Relaxed structures from a DFT study of Ru on Si's site in HfSiO4 (I41/amd)

They can include metastable forms and reference structures, such as a clean host or a free molecule. Learned potentials proposed many of the starting structures, and made any amorphous part.

A periodic cell (Hf42O168RuSi41, charge +2, atomic moments summing to 1.8 μB), relaxed in r2SCAN with forces of up to 0.13 eV/Å left:
252
Lattice="-13.1625 0 5.9708 -6.5812 -13.1625 0 3.2906 3.2906 14.927" pbc="T T T"
O -4.52 -8.214 0.328
Si -3.288 -4.936 0.744
O -6.586 -10.226 1.046
O -6.588 -12.806 1.052
O -9.85 -12.724 1.837
O -3.297 -6.153 1.824
O -3.281 -3.719 1.826
Ru -6.584 -11.514 2.238
Si -6.579 -4.885 2.249
Hf -3.294 -1.652 2.241
O -7.791 -8.249 2.641
O -5.376 -8.249 2.64
O -1.205 -1.624 2.645
O -5.361 -1.629 2.658
O -11.998 -11.517 3.321
O -7.795 -4.923 3.321
O -5.362 -4.919 3.319
O -7.87 -11.52 3.431
Si -6.583 -8.238 3.737
Hf -9.871 -4.935 3.732
Hf -3.289 -4.934 3.737
Si -6.582 -1.639 3.735
Hf -10.016 -11.517 3.753
O -9.884 -9.455 4.149
O -9.866 -7.02 4.138
O -3.301 -7.018 4.135
O -9.867 -2.861 4.146
O -3.28 -2.851 4.139
O -3.298 -0.417 4.151
O -13.174 -9.464 4.809
O -6.582 -9.487 4.792
O -13.166 -7.037 4.808
O -6.582 -7.024 4.812
O -6.581 -2.857 4.813
O -6.589 -0.423 4.815
O 0.002 -0.389 4.797
Hf -13.21 -11.526 5.245
Si -9.871 -8.231 5.225
Hf -13.162 -4.987 5.205
Hf -6.582 -4.932 5.224
Si -9.873 -1.644 5.224
Si -3.286 -1.641 5.227
Hf -6.579 -11.519 5.39
O -15.272 -11.52 5.642
O -11.113 -11.517 5.644
O -11.093 -4.947 5.636
O -8.658 -4.94 5.636
O -4.507 -4.931 5.632
O -2.074 -4.93 5.631
O -17.727 -11.518 5.655
O -8.669 -11.515 5.651
O -15.247 -8.243 6.308
O -11.089 -8.232 6.301
O -8.65 -8.237 6.298
O -4.516 -8.238 6.295
O -11.096 -1.659 6.302
O -8.661 -1.636 6.311
O -4.504 -1.644 6.303
O -2.064 -1.634 6.301
Si -16.485 -11.519 6.717
Si -9.888 -11.516 6.727
Hf -13.162 -8.247 6.716
Hf -6.584 -8.203 6.728
Si -9.874 -4.942 6.715
Si -3.29 -4.93 6.712
Hf -13.158 -1.794 6.7
Hf -6.576 -1.652 6.719
O -13.163 -10.313 7.132
O -13.166 -6.188 7.128
O -6.582 -6.148 7.127
O -13.16 -3.774 7.134
O -6.585 -3.72 7.125
O -6.58 0.424 7.134
O -6.577 -10.305 7.162
O 0.006 0.433 7.163
O -16.49 -10.311 7.808
O -9.876 -10.298 7.799
O -9.872 -6.156 7.796
O -3.293 -6.149 7.785
O -9.881 -3.722 7.794
O -3.288 -3.715 7.794
O -9.905 0.436 7.81
O -3.295 0.429 7.798
Si -13.119 -11.525 8.209
Hf -16.449 -8.219 8.208
Hf -9.875 -8.227 8.212
Hf -3.29 -8.225 8.188
Si -13.162 -4.989 8.22
Si -6.583 -4.931 8.21
Hf -9.862 -1.657 8.212
Hf -3.288 -1.641 8.211
Si 0.012 1.646 8.256
O -14.382 -8.245 8.625
O -11.949 -8.238 8.621
O -7.797 -8.223 8.618
O -5.368 -8.222 8.617
O -11.954 -1.625 8.613
O -7.796 -1.64 8.625
O -5.364 -1.644 8.62
O -1.209 -1.646 8.621
O -14.335 -11.52 9.291
O -11.918 -11.519 9.295
O -14.38 -4.954 9.289
O -11.946 -4.954 9.291
O -7.8 -4.931 9.288
O -5.366 -4.932 9.287
O -1.209 1.645 9.311
O 1.233 1.645 9.309
O -18.46 -11.523 9.403
Hf -16.312 -11.52 9.729
Hf -9.853 -11.512 9.709
Si -13.162 -8.237 9.704
Si -6.582 -8.225 9.701
Hf -9.87 -4.938 9.705
Hf -3.291 -4.925 9.691
Si -13.16 -1.636 9.711
Si -6.576 -1.641 9.704
Si 0.004 -1.645 9.707
O -16.445 -9.455 10.118
O -9.869 -9.439 10.117
O -9.875 -7.008 10.113
O -3.295 -7.001 10.089
O -9.879 -2.855 10.11
O -3.289 -2.853 10.111
O -9.859 -0.421 10.12
O -3.283 -0.42 10.114
O -13.16 -9.452 10.785
O -6.583 -9.44 10.785
O -13.165 -7.017 10.78
O -6.586 -7.009 10.783
O -13.16 -2.851 10.784
O -6.579 -2.856 10.783
O -6.575 -0.422 10.781
O 0.008 -0.428 10.786
Si -3.301 -8.224 11.142
Si -16.457 -8.229 11.191
Si -9.878 -8.222 11.193
Hf -13.16 -4.944 11.196
Hf -6.58 -4.929 11.192
Si -9.871 -1.644 11.198
Si -3.286 -1.637 11.191
Hf -6.534 1.644 11.219
Hf 0.015 1.644 11.213
O -17.651 -11.523 11.624
O -15.209 -11.522 11.613
O -11.088 -4.932 11.606
O -8.653 -4.933 11.605
O -4.509 -4.918 11.601
O -2.074 -4.92 11.601
O 2.084 1.631 11.612
O -4.484 1.655 11.613
O -2.056 1.659 11.617
O -4.51 -8.224 12.239
O -15.241 -8.225 12.268
O -11.089 -8.222 12.278
O -8.66 -8.219 12.275
O -11.093 -1.635 12.271
O -8.654 -1.647 12.275
O -4.501 -1.63 12.273
O -2.072 -1.633 12.274
Hf -13.165 -8.228 12.687
Hf -6.608 -8.223 12.674
Si -9.87 -4.933 12.684
Si -3.292 -4.911 12.673
Hf -13.159 -1.67 12.702
Hf -6.579 -1.646 12.687
Hf 0.003 -1.647 12.685
Si -9.847 1.641 12.698
Si -3.269 1.668 12.692
O -13.147 -10.302 13.104
O -6.562 -10.292 13.11
O -13.162 -6.153 13.093
O -6.57 -6.158 13.104
O -13.161 -3.724 13.099
O -6.579 -3.72 13.1
O -6.562 0.43 13.103
O 0.007 0.431 13.107
O -3.293 -6.135 13.747
O -16.437 -10.302 13.764
O -9.858 -10.283 13.773
O -9.867 -6.148 13.765
O -9.869 -3.718 13.765
O -3.289 -3.692 13.761
O -9.853 0.425 13.773
O -3.277 0.452 13.77
Hf -3.303 -8.225 14.013
Hf -9.878 -8.215 14.179
Si -13.163 -4.942 14.179
Si -6.578 -4.936 14.177
Hf -9.864 -1.649 14.18
Hf -3.287 -1.595 14.162
Si -6.568 1.646 14.186
Si 0.01 1.648 14.184
O -14.382 -8.227 14.584
O -11.947 -8.223 14.593
O -7.786 -8.223 14.592
O -5.326 -8.225 14.611
O -11.944 -1.65 14.593
O -7.789 -1.648 14.592
O -5.354 -1.64 14.594
O -1.216 -1.639 14.593
O -14.38 -4.936 15.256
O -11.947 -4.938 15.258
O -7.789 -4.943 15.264
O -5.354 -4.924 15.254
O -7.786 1.641 15.262
O -5.354 1.649 15.266
O 1.233 1.632 15.26
O -1.202 1.659 15.269
Hf -3.293 -4.788 15.649
Si -13.169 -8.227 15.666
Si -6.573 -8.226 15.668
Hf -9.875 -4.935 15.663
Si -6.573 -1.643 15.672
Hf -9.855 1.636 15.674
Hf -3.285 1.668 15.674
O -16.455 -9.45 16.064
O -9.884 -9.434 16.088
O -9.884 -7.005 16.085
O -9.867 -2.87 16.082
O -3.288 -2.81 16.089
O -9.866 -0.438 16.086
O -3.285 -0.395 16.087
O -13.169 -9.44 16.752
O -13.171 -7.014 16.752
O -6.56 -7.019 16.764
O -13.162 -2.862 16.755
O -6.569 -2.863 16.751
O -6.577 -0.431 16.756
Si -9.918 -8.219 17.157
Hf -13.167 -4.934 17.16
Hf -6.59 -4.928 17.164
Si -9.869 -1.656 17.161
Hf -6.575 1.642 17.165
O -8.657 -4.953 17.578
O -11.093 -4.948 17.575
O -8.647 1.63 17.576
O -4.505 1.656 17.583
O -15.253 -8.225 18.21
O -11.118 -8.226 18.249
O -11.083 -1.662 18.245
O -8.653 -1.666 18.243
Hf -13.169 -8.227 18.643
Si -9.878 -4.959 18.651
Si -9.862 1.622 18.652
O -13.182 -6.162 19.076
O -13.161 -3.723 19.072
O -6.596 2.869 19.078
O -9.862 0.4 19.736
O -9.866 2.846 19.725
Si -13.169 -4.94 20.148
O -11.941 -1.653 20.564

A periodic cell (Hf42O168RuSi41, charge -4), relaxed in r2SCAN:
252
Lattice="-13.1625 0 5.9708 -6.5812 -13.1625 0 3.2906 3.2906 14.927" pbc="T T T"
O -4.469 -8.211 0.369
Si -3.294 -4.94 0.753
O -6.62 -12.693 1.083
O -9.873 -12.741 1.833
O -3.303 -6.149 1.842
O -3.294 -3.719 1.827
Ru -6.151 -10.902 1.994
Si -6.585 -4.978 2.228
Hf -3.282 -1.621 2.236
O -5.359 -1.668 2.645
O -5.404 -8.541 2.666
O -7.834 -8.209 2.68
O -1.231 -1.641 2.656
O -11.919 -11.518 3.293
O -7.799 -4.953 3.318
O -5.369 -4.937 3.315
O -7.838 -11.438 3.492
Si -6.616 -8.281 3.741
Hf -9.877 -4.937 3.733
Hf -3.296 -4.938 3.72
Si -6.575 -1.663 3.725
Hf -9.775 -11.51 3.771
O -9.889 -9.42 4.148
O -9.886 -6.991 4.161
O -3.338 -7.014 4.151
O -9.871 -2.881 4.167
O -3.292 -2.879 4.157
O -3.293 -0.451 4.152
O -13.145 -9.41 4.81
O -13.144 -6.983 4.804
O -6.532 -7.012 4.766
O -6.587 -2.881 4.802
O -6.576 -0.458 4.805
O -6.62 -9.416 4.897
O -0.032 -0.477 4.859
Hf -6.618 -11.533 5.149
Hf -13.258 -11.511 5.172
Si -9.879 -8.215 5.226
Hf -13.162 -4.906 5.247
Hf -6.585 -4.947 5.212
Si -3.298 -1.655 5.229
Si -9.876 -1.639 5.225
O -17.626 -11.658 5.506
O -15.167 -11.496 5.49
O -11.085 -4.926 5.644
O -8.651 -4.936 5.647
O -4.511 -4.936 5.636
O -2.074 -4.95 5.636
O -11.116 -11.512 5.666
O -8.672 -11.544 5.75
O -15.21 -8.181 6.296
O -11.084 -8.212 6.32
O -8.664 -8.202 6.313
O -4.497 -8.23 6.336
O -4.515 -1.658 6.31
O -2.09 -1.661 6.322
O -11.095 -1.62 6.297
O -8.665 -1.63 6.311
Si -9.927 -11.52 6.745
Hf -13.164 -8.233 6.712
Hf -6.58 -8.249 6.725
Si -9.872 -4.911 6.724
Si -3.293 -4.937 6.711
Hf -6.598 -1.62 6.709
Hf -13.178 -1.484 6.715
Si -17.303 -11.36 7.077
O -6.582 -6.151 7.117
O -13.154 -6.142 7.135
O -13.166 -3.696 7.128
O -6.583 -3.714 7.128
O -6.589 0.42 7.144
O -13.167 -10.272 7.159
O -6.591 -10.279 7.181
O -0.011 0.399 7.165
O -16.297 -10.26 7.819
O -9.9 -10.297 7.83
O -9.875 -6.134 7.801
O -3.295 -6.149 7.792
O -9.876 -3.696 7.801
O -3.296 -3.722 7.789
O -3.336 0.425 7.837
O -10.029 0.476 7.86
Si -13.186 -11.513 8.201
Hf -16.432 -8.27 8.217
Hf -9.876 -8.223 8.209
Hf -3.282 -8.224 8.242
Si -13.165 -4.91 8.199
Si -6.583 -4.934 8.199
Hf -9.898 -1.552 8.206
Hf -3.304 -1.642 8.213
Si -0.003 1.637 8.204
O -14.373 -8.196 8.634
O -11.939 -8.215 8.639
O -7.805 -8.214 8.628
O -5.365 -8.21 8.635
O -1.226 -1.664 8.631
O -11.949 -1.624 8.64
O -7.81 -1.632 8.623
O -5.374 -1.649 8.624
O -14.351 -11.545 9.332
O -11.951 -11.513 9.287
O -14.38 -4.94 9.287
O -11.951 -4.931 9.289
O -7.797 -4.937 9.281
O -5.366 -4.94 9.28
O -1.221 1.631 9.293
O 1.219 1.634 9.286
O -18.411 -11.6 9.578
Si -13.159 -8.22 9.71
Si -6.586 -8.221 9.705
Hf -9.873 -4.919 9.689
Hf -3.281 -4.937 9.687
Si -0.003 -1.659 9.702
Si -13.175 -1.637 9.699
Si -6.594 -1.646 9.697
Hf -3.304 1.642 9.702
Hf -16.449 -11.53 9.811
O -9.87 -9.443 10.126
O -9.876 -7.004 10.113
O -3.274 -7.003 10.103
O -9.878 -2.875 10.134
O -3.309 -2.856 10.103
O -3.3 -0.435 10.125
O -16.401 -9.441 10.171
O -9.811 -0.45 10.161
O -13.164 -9.437 10.79
O -6.593 -9.449 10.765
O -13.16 -7.006 10.789
O -6.602 -7 10.773
O -13.17 -2.877 10.763
O -6.59 -2.87 10.765
O -6.576 -0.443 10.794
O -0.005 -0.442 10.776
Si -16.451 -8.217 11.22
Si -9.876 -8.22 11.192
Si -3.266 -8.211 11.217
Hf -13.161 -4.931 11.186
Hf -6.57 -4.945 11.194
Si -9.862 -1.669 11.216
Si -3.295 -1.653 11.199
Hf -6.579 1.641 11.182
Hf -0.011 1.631 11.179
O -2.058 -4.861 11.532
O -11.088 -4.933 11.6
O -8.652 -4.945 11.603
O -4.489 -4.939 11.595
O -4.513 1.631 11.607
O -2.09 1.609 11.595
O 2.064 1.625 11.592
O -15.201 -11.531 11.674
O -17.654 -11.522 11.753
O -4.531 -8.177 12.232
O -15.23 -8.191 12.295
O -11.096 -8.226 12.264
O -8.664 -8.224 12.271
O -11.082 -1.652 12.292
O -8.65 -1.668 12.299
O -4.514 -1.656 12.272
O -2.072 -1.653 12.266
Si -3.239 -4.908 12.648
Hf -6.577 -8.261 12.692
Hf -13.159 -8.227 12.706
Si -9.872 -4.938 12.679
Hf -0.001 -1.661 12.688
Hf -13.169 -1.633 12.682
Hf -6.578 -1.647 12.69
Si -3.295 1.618 12.685
Si -9.838 1.641 12.754
O -6.66 -10.363 13.035
O -13.151 -10.302 13.108
O -13.146 -6.151 13.096
O -6.549 -6.152 13.119
O -13.156 -3.72 13.086
O -6.615 -3.719 13.06
O -6.571 0.421 13.109
O 0.005 0.398 13.1
O -9.875 -10.317 13.746
O -9.888 -6.156 13.748
O -3.085 -6.134 13.664
O -3.28 -3.699 13.718
O -16.394 -10.296 13.819
O -9.875 -3.722 13.76
O -9.82 0.419 13.825
O -3.293 0.404 13.765
Hf -9.861 -8.235 14.173
Si -13.151 -4.932 14.169
Si -6.592 -4.909 14.172
Hf -9.871 -1.651 14.2
Hf -3.288 -1.694 14.205
Si -6.573 1.641 14.183
Si -0.012 1.629 14.165
Hf -3.335 -8.209 14.255
O -5.496 -8.524 14.461
O -14.366 -8.222 14.603
O -11.94 -8.226 14.585
O -7.831 -8.212 14.601
O -11.946 -1.658 14.6
O -7.796 -1.653 14.604
O -5.371 -1.657 14.596
O -1.214 -1.645 14.595
O -14.378 -4.931 15.225
O -11.937 -4.922 15.247
O -7.829 -4.928 15.227
O -5.349 1.63 15.248
O -1.227 1.631 15.245
O 1.196 1.644 15.246
O -5.411 -4.746 15.252
O -7.785 1.637 15.266
O -4.204 -6.914 15.622
Hf -3.314 -5.145 15.637
Si -6.567 -8.251 15.659
Si -13.145 -8.226 15.691
Hf -9.869 -4.949 15.67
Si -6.581 -1.65 15.685
Hf -3.287 1.627 15.668
Hf -9.866 1.651 15.697
O -9.835 -9.458 16.048
O -16.47 -9.433 16.096
O -9.853 -7.012 16.051
O -9.871 -2.863 16.087
O -3.275 -2.901 16.09
O -3.295 -0.454 16.088
O -9.879 -0.439 16.102
O -13.13 -9.471 16.717
O -13.135 -6.981 16.72
O -6.629 -6.999 16.704
O -13.155 -2.872 16.75
O -6.615 -2.849 16.777
O -6.571 -0.425 16.754
Si -9.811 -8.236 17.132
Hf -6.574 -4.954 17.145
Hf -13.15 -4.958 17.167
Si -9.875 -1.654 17.178
Hf -6.574 1.661 17.17
O -11.075 -4.921 17.575
O -8.653 -4.919 17.563
O -8.663 1.626 17.566
O -4.492 1.622 17.562
O -11.065 -8.238 18.135
O -15.194 -8.236 18.199
O -11.097 -1.659 18.246
O -8.657 -1.642 18.25
Si -9.883 1.629 18.648
Si -9.857 -4.914 18.657
Hf -13.082 -8.236 18.774
O -6.552 2.809 19.02
O -13.166 -6.113 19.053
O -13.166 -3.707 19.081
O -9.878 0.409 19.71
O -9.91 2.849 19.692
Si -13.153 -4.929 20.163
O -11.949 -1.655 20.574

A periodic cell (Hf42O168RuSi41, charge -3, atomic moments summing to 1 μB), relaxed in r2SCAN:
252
Lattice="-13.1625 0 5.9708 -6.5812 -13.1625 0 3.2906 3.2906 14.927" pbc="T T T"
O -4.482 -8.203 0.362
Si -3.297 -4.942 0.753
O -6.528 -12.656 1.096
O -9.883 -12.735 1.84
O -3.303 -6.159 1.836
O -3.294 -3.722 1.828
Ru -6.097 -10.752 1.97
Si -6.589 -4.965 2.228
Hf -3.277 -1.622 2.235
O -5.362 -1.654 2.65
O -5.41 -8.511 2.656
O -7.854 -8.174 2.681
O -1.218 -1.62 2.651
O -11.963 -11.52 3.335
O -7.803 -4.945 3.317
O -5.37 -4.937 3.311
O -7.812 -11.454 3.451
Hf -9.735 -11.509 3.735
Si -6.63 -8.279 3.731
Hf -9.883 -4.942 3.73
Hf -3.298 -4.938 3.723
Si -6.576 -1.655 3.73
O -9.889 -9.428 4.146
O -3.343 -7.023 4.134
O -9.876 -2.87 4.146
O -3.285 -2.874 4.149
O -9.902 -6.995 4.162
O -3.289 -0.443 4.151
O -13.166 -9.427 4.815
O -13.158 -6.994 4.818
O -6.539 -7.016 4.765
O -6.577 -2.875 4.806
O -0.01 -0.47 4.847
O -6.582 -0.444 4.815
O -6.624 -9.42 4.882
Hf -6.592 -11.533 5.108
Hf -13.142 -11.515 5.205
Si -9.883 -8.221 5.224
Hf -6.583 -4.954 5.207
Hf -13.166 -4.891 5.246
Si -9.871 -1.65 5.222
Si -3.29 -1.653 5.224
O -17.608 -11.554 5.587
O -2.077 -4.952 5.632
O -11.086 -4.929 5.643
O -8.653 -4.942 5.642
O -4.51 -4.938 5.632
O -15.203 -11.526 5.65
O -11.105 -11.516 5.669
O -8.658 -11.54 5.718
O -15.227 -8.222 6.299
O -11.092 -8.227 6.316
O -8.668 -8.207 6.309
O -4.501 -8.242 6.32
O -8.648 -1.662 6.295
O -4.508 -1.656 6.304
O -2.082 -1.661 6.315
O -11.078 -1.634 6.304
Si -16.441 -11.54 6.719
Si -9.893 -11.524 6.739
Hf -6.583 -8.254 6.717
Hf -13.164 -8.219 6.714
Si -9.871 -4.933 6.719
Si -3.294 -4.942 6.709
Hf -6.583 -1.644 6.713
Hf -13.162 -1.444 6.721
O -13.154 -10.291 7.142
O -6.585 -6.157 7.114
O -13.161 -6.141 7.137
O -13.163 -3.69 7.125
O -6.58 -3.725 7.125
O -6.568 0.422 7.14
O -6.584 -10.283 7.165
O -0.003 0.399 7.155
O -16.412 -10.31 7.79
O -9.886 -10.302 7.82
O -9.88 -6.151 7.799
O -3.297 -6.155 7.789
O -9.867 -3.72 7.8
O -3.296 -3.725 7.788
O -9.825 0.407 7.8
O -3.317 0.421 7.824
Si -13.148 -11.516 8.21
Hf -16.459 -8.258 8.202
Hf -9.875 -8.234 8.21
Hf -3.296 -8.23 8.23
Si -13.166 -4.902 8.196
Si -6.585 -4.945 8.199
Hf -9.879 -1.632 8.211
Hf -3.293 -1.646 8.21
Si 0.004 1.637 8.194
O -14.386 -8.219 8.62
O -11.95 -8.223 8.631
O -7.808 -8.219 8.625
O -5.368 -8.212 8.632
O -7.795 -1.657 8.616
O -1.221 -1.663 8.629
O -11.931 -1.621 8.638
O -5.365 -1.649 8.621
O -14.34 -11.522 9.308
O -11.928 -11.516 9.293
O -14.382 -4.937 9.283
O -11.951 -4.931 9.286
O -7.801 -4.942 9.281
O -5.369 -4.944 9.279
O -1.213 1.631 9.288
O 1.221 1.635 9.282
O -18.376 -11.573 9.504
Si -13.171 -8.225 9.702
Si -6.59 -8.223 9.703
Hf -9.876 -4.941 9.699
Hf -3.289 -4.939 9.689
Si -6.583 -1.651 9.697
Si -0.001 -1.653 9.701
Si -13.162 -1.634 9.694
Hf -3.282 1.639 9.707
Hf -16.449 -11.542 9.781
O -16.407 -9.446 10.133
O -9.873 -9.448 10.125
O -9.883 -7.015 10.114
O -3.275 -7.005 10.105
O -9.872 -2.885 10.129
O -3.306 -2.858 10.104
O -9.822 -0.461 10.134
O -3.294 -0.435 10.121
O -13.166 -9.44 10.784
O -6.598 -9.45 10.767
O -13.172 -7.008 10.778
O -6.609 -7.002 10.773
O -13.166 -2.875 10.757
O -6.581 -2.871 10.767
O -6.579 -0.439 10.783
O -0.003 -0.439 10.779
Si -16.457 -8.23 11.2
Si -9.88 -8.229 11.198
Si -3.293 -8.213 11.214
Hf -13.165 -4.93 11.181
Hf -6.574 -4.949 11.195
Si -9.863 -1.669 11.207
Si -3.294 -1.652 11.197
Hf -6.576 1.642 11.188
Hf -0.005 1.635 11.18
O -2.059 -4.87 11.539
O -8.66 -4.957 11.608
O -11.092 -4.944 11.603
O -4.495 -4.94 11.594
O -4.51 1.637 11.615
O -2.086 1.615 11.601
O 2.067 1.636 11.595
O -17.647 -11.534 11.718
O -15.202 -11.532 11.656
O -4.544 -8.175 12.233
O -15.237 -8.206 12.277
O -11.103 -8.23 12.268
O -8.671 -8.225 12.279
O -11.08 -1.657 12.284
O -8.649 -1.663 12.288
O -4.516 -1.647 12.268
O -2.072 -1.648 12.266
Si -3.248 -4.907 12.649
Hf -6.582 -8.26 12.693
Hf -13.168 -8.229 12.692
Si -9.878 -4.945 12.686
Hf -0.004 -1.654 12.69
Hf -13.164 -1.63 12.678
Hf -6.579 -1.647 12.687
Si -9.839 1.636 12.738
Si -3.292 1.627 12.693
O -6.658 -10.357 13.039
O -13.154 -10.301 13.107
O -13.153 -6.155 13.093
O -6.559 -6.153 13.124
O -13.157 -3.721 13.085
O -6.634 -3.719 13.058
O -6.572 0.423 13.109
O 0.009 0.403 13.107
O -3.094 -6.128 13.669
O -3.293 -3.69 13.711
O -16.403 -10.3 13.806
O -9.874 -10.311 13.763
O -9.898 -6.161 13.763
O -9.883 -3.725 13.761
O -9.823 0.417 13.813
O -3.292 0.413 13.771
Hf -9.872 -8.234 14.189
Si -13.159 -4.934 14.165
Si -6.615 -4.906 14.172
Hf -9.873 -1.652 14.193
Hf -3.293 -1.681 14.2
Si -6.575 1.643 14.184
Si -0.006 1.637 14.17
Hf -3.344 -8.186 14.322
O -5.499 -8.513 14.475
O -14.38 -8.226 14.592
O -11.953 -8.228 14.589
O -7.848 -8.212 14.615
O -11.945 -1.656 14.598
O -7.801 -1.655 14.6
O -5.376 -1.654 14.595
O -1.217 -1.647 14.595
O -14.381 -4.936 15.227
O -7.848 -4.936 15.233
O -11.951 -4.93 15.254
O -5.44 -4.72 15.252
O -7.786 1.644 15.268
O -5.356 1.642 15.259
O -1.222 1.64 15.253
O 1.204 1.665 15.252
O -4.24 -6.877 15.643
Hf -3.348 -5.105 15.629
Si -13.164 -8.227 15.674
Si -6.582 -8.246 15.663
Hf -9.881 -4.947 15.679
Si -6.587 -1.649 15.681
Hf -3.284 1.635 15.674
Hf -9.871 1.652 15.691
O -16.47 -9.434 16.095
O -9.885 -9.449 16.091
O -9.902 -7.014 16.094
O -9.879 -2.864 16.09
O -3.283 -2.883 16.082
O -9.877 -0.436 16.101
O -3.3 -0.438 16.092
O -13.153 -9.45 16.74
O -13.159 -7 16.737
O -6.651 -7.001 16.718
O -13.156 -2.869 16.749
O -6.577 -0.421 16.747
O -6.63 -2.842 16.78
Hf -6.587 -4.946 17.145
Si -9.872 -8.232 17.18
Hf -13.16 -4.941 17.16
Si -9.879 -1.651 17.178
Hf -6.581 1.649 17.169
O -11.091 -4.923 17.585
O -8.667 -4.924 17.574
O -8.66 1.643 17.57
O -4.502 1.633 17.578
O -15.211 -8.238 18.205
O -11.105 -8.23 18.243
O -11.1 -1.657 18.248
O -8.663 -1.641 18.253
Hf -13.187 -8.23 18.675
Si -9.872 -4.919 18.665
Si -9.881 1.645 18.655
O -13.157 -6.141 19.063
O -13.171 -3.72 19.073
O -6.561 2.843 19.055
O -9.876 0.422 19.712
O -9.896 2.868 19.701
Si -13.168 -4.936 20.158
O -11.952 -1.662 20.573
